Computed values

Crystal; Space group; Case; Functional; Remark; Result; experimental value
ordered Sn0.25Ge0.25Si0.5O2; P-4, tetragonal; neutral silicon monovacancy, 48-site supercell, all Δμ = 0 relative to the elemental phases; WC; doubtful: it includes the strain energy of another functional's geometry; formation energy 13.7 eV; -
Nb2Si; I4/mcm; (101) surface, 7.8 Å film; r2SCAN meta-GGA; -; γ_surf 2.5 J/m^2; -
Pt2AuCu; P63/mmc, hexagonal; -; HSE06 hybrid DFT; -; density of states within about 0.2 eV of the Fermi energy 0.352 states/eV per atom; -
Ti4PtZn; P4/mmm, tetragonal; -; DFT (PBEsol); -; E_f -0.4 eV/atom; -
Ca3YZr2N6; C2/m; (010) surface, 10.0 Å film; DFT (PBEsol); -; γ_surf 2.0 J/m^2; -
ordered Sn0.4375Ge0.4375Si0.125; P3m1, trigonal; gallium incorporated on the germanium sublattice (site 3 of 7), on 1 of 21 sublattice sites; SOGGA; -; theoretical E_LUMO − E_HOMO 0.000 eV; -
LaYCu2Si2(11-20) slab; P-3m1, trigonal; slab thickness = 4.1 Å; DFT (PBEsol); doubtful: the cells may differ in a second way, such as a distortion that only some of them made, so their differences needn't come from the stated change; γ_surf 1.5 J/m^2; -
NaCdAs; Pnma, orthorhombic; -; DFT (PBEsol); -; volume 22 Å^3/atom; volume = 22.71 Å³/atom (diffraction)
Mg2Cd4Se5Te; P1, triclinic; iodine incorporated on the selenium sublattice (site 5 of 5), on 1 of 20 sublattice sites; HSE06 hybrid DFT; -; "theoretical max. energy gap near EF 1.704 eV; theoretical E_LUMO − E_HOMO 0.000 eV"; -
La3Pt3P2; -; thin film exposing the (001) face, thickness: approx. 8 Å, indexing: ordered cell, substitution: Pd for outermost Pt; optB86b-vdW; -; work function φ 3.8 eV; -
Y2Pd6B(0001) slab; R-3m, rhombohedral; slab thickness = 9.3 Å; HSE12s; -; work function φ 4.4 eV; -
NaAlSi(100) slab; P4/nmm, tetragonal; slab thickness = 6.2 Å; DFT (PBEsol); -; work function φ 3.9 eV; -
SrSnS2(010) slab; Cm, monoclinic; slab thickness = 5.9 Å; DFT (PBEsol); -; E_vac − E_VBM 3.7 eV; -
β-aluminium titanate; -; molybdenum incorporated on the titanium sublattice, on 1 of 6 sublattice sites; HSE06 hybrid DFT; doubtful; theoretical max. energy gap near EF 2.400 eV; -
In2Ga2N3As; P3m1; -; SevenNet-0 (machine-learned potential); -; lowest ω_opt(Γ) (< 0 if imaginary) 41.61 cm-1; -
Mg5Zr4; -; (101) film, about 8 Å thick ({103} on the underlying tetragonal axes), with Zn for the outermost Mg; HSE06 hybrid DFT; -; work function φ 3.6 eV; -
PtCu3Zn4; Pmma, orthorhombic; neutral zinc monovacancy (site 1 of 2), 32-atom simulation cell; DFT (PBEsol); -; density of states within about 0.4 eV of the Fermi energy 0.303 states/eV per atom; -
Ti2Al; I4/mmm; -; DFT (PBEsol); -; density of states within about 0.4 eV of the Fermi energy 0.911 states/eV per atom; -
NiSiGe; P4/mmm, tetragonal; -; DFT (PBEsol); -; density of states within about 0.4 eV of the Fermi energy 0.320 states/eV per atom; -
Na4UO5; I4/m; (001) surface, 9.2 Å film; HISS+SOC; -; electron affinity 1.0 eV; -
Mo3MnAl2C2(11-20) slab; P3m1, trigonal; slab thickness = 4.4 Å; r2SCAN meta-GGA; doubtful; work function φ 4.0 eV; -
V2Pt3; I4/mmm; neutral Pt-on-V antisite, 25-atom cell; r²SCAN+SOC; -; density of states within about 0.4 eV of the Fermi energy 0.829 states/eV per atom; -
Rh5GaS8; F222, orthorhombic; selenium incorporated on the sulfur sublattice (next to 1 Ga and 3 Rh), on 1 of 16 sublattice sites; HSE06 hybrid DFT; -; substitution energy E_sub 0.3 eV; -
Zr3Fe2Au; -; thin film exposing the (101) face, thickness: approx. 9 Å, indexing: ordered cell, substitution: Ru for outermost Fe; DFT (PBEsol); -; "average nearest-neighbor distance 2.648 Å; thickness t measured between outermost atomic centres 7.509 Å; dNN between a substituted site and the rest of the film 2.518 Å"; -
TaNb7; I4/mmm; neutral Nb vacancy (site 3 of 3), 32-atom cell, Ta-rich; r2SCAN meta-GGA; -; formation energy 3.0 eV; -
NaPbIrH6; F-43m; Bi substituting for Pb, 1 in 4; DFT (PBEsol); doubtful; "total magnetic moment per cell 0.332 μ_B; maximum site-projected spin moment 0.028 μ_B"; -
YI3; R-3; sheet, 2 layers; r²SCAN+rVV10; -; electron affinity 3.4 eV; -
ScTlTe2; R-3m, rhombohedral; antimony incorporated on the tellurium sublattice, on 1 of 14 sublattice sites; r2SCAN meta-GGA; -; "lattice parameter along the a axis 4.270 Å; c-axis lattice parameter 23.94 Å; ⟨dNN⟩ (dopant site, 3-fold coordination) 2.939 Å; change in average atomic volume -1.086 %"; -
WSi2C3(100) slab; Imm2, orthorhombic; slab thickness = 6.1 Å; optB88-vdW; -; work function φ 5.0 eV; -
TaPt3S4Se4; P3m1; neutral Se vacancy (site 4 of 4), 36-atom cell; DFT-LDA; -; density of states within about 0.4 eV of the Fermi energy 0.307 states/eV per atom; -
AgBiSTe(100) slab; P4/nmm, tetragonal; slab thickness = 4.7 Å; DFT (PBEsol); -; γ_surf 0.2 J/m^2; -
dithallium tritelluride(010) slab; C2/c, monoclinic; slab thickness = 6.5 Å; DFT (PBEsol); -; γ_surf 0.2 J/m^2; -